r2SCAN run on Zr₃PdCu₂Al₃ (P6̄2m) finished: volume per atom = 16.9 Å^3/atom
r2SCAN run on PdP2S6 (Pmna) finished: volume per atom = 22.8 Å^3/atom
PBEsol run on CdSnSe (P3m1) finished: volume per atom = 24.9 Å^3/atom
WC run on AlSiP (P3m1), uniaxial [0001] strain of -1.5% finished: volume per atom = 20.6 Å^3/atom
optPBE-vdW run on MgHfCu₄ (F4̄3m) finished: volume per atom = 14.7 Å^3/atom
HSE06 run on NbO-type molybdenum mononitride finished: volume per atom = 11.2 Å^3/atom [observed: MoN (P63mc): volume = 10.01 Å³/atom (diffraction)]
r2SCAN run on Sr₄Ir₄AlSnSi₂ (I4mm) finished: volume per atom = 23.9 Å^3/atom
PET-MAD-S 1.6 (machine-learned potential) run on Ga₅N₄Sb (R3m) finished: volume per atom = 14.5 Å^3/atom